Calculated properties

- trigonal Ba2MnO3 in P-3m1, pressurized to 8 GPa: SCAN largest spin moment on one atom 4.515 μB
- RaMoF6 in R-3m, -1% biaxial strain in the (11-20) plane: r2SCAN meta-GGA largest spin moment on one atom 1.706 μB, mean in-plane stress, positive in tension -1.126 GPa
- trigonal Br6GeMn2 in P-31m, P-31m ordered phase, 67% dissimilar pairs: r2SCAN meta-GGA largest spin moment on one atom 4.409 μB
- NaBaVF6 in P312, -1% biaxial strain in the (0001) plane: GGA-PBEsol largest spin moment on one atom 1.796 μB, energy relative to the unstrained cell 0.973 meV/atom, mean in-plane stress, positive in tension -0.643 GPa
- tetragonal CsIrO4Rb2 in I-4m2: r2SCAN meta-GGA largest spin moment on one atom 0.978 μB
- UMo6S8 in R-3, +1% biaxial strain in the (10-10) plane: GGA-PBEsol (remark: doubtful: the result may have an error that comes from the set-up or the analysis) largest spin moment on one atom 1.998 μB
- Cr2TiNbN4 in P2/m, spins parallel: HSE06 hybrid DFT largest spin moment on one atom 2.582 μB
- triclinic MnC18N5H16O4 in P-1, +1.5% strain applied along the [001] axis: r2SCAN+rVV10 largest spin moment on one atom 3.349 μB
- trigonal Al3Ba2FeO8 in P3: HSE06 hybrid DFT largest spin moment on one atom 3.931 μB
- double perovskite CoFeLa2O6 in R-3: DFT-LDA largest spin moment on one atom 3.346 μB
- orthorhombic Cr6Ga6Mn in Immm: r2SCAN meta-GGA largest spin moment on one atom 3.935 μB
- tetragonal As5Ba2Co4Cu2 in I4/mmm: GGA-PBE largest spin moment on one atom 0.000 μB
- trigonal Mo2Se2Te4V in P3m1: r2SCAN+rVV10 largest spin moment on one atom 1.272 μB
- monoclinic Pt2S10SnV2 in Cm: HSE06+D3(BJ) largest spin moment on one atom 1.376 μB
- tetragonal FeO4P in I4_1/a, pressurized to 6 GPa: r2SCAN+rVV10 largest spin moment on one atom 4.113 μB; vs lab value: FeO4P (Pnma): ordered moment 4.15 μB (for Fe, at 2 K, by neutron diffraction, on a powder)
- trigonal Cl6KNiRh in P-31c: N12-SX largest spin moment on one atom 1.617 μB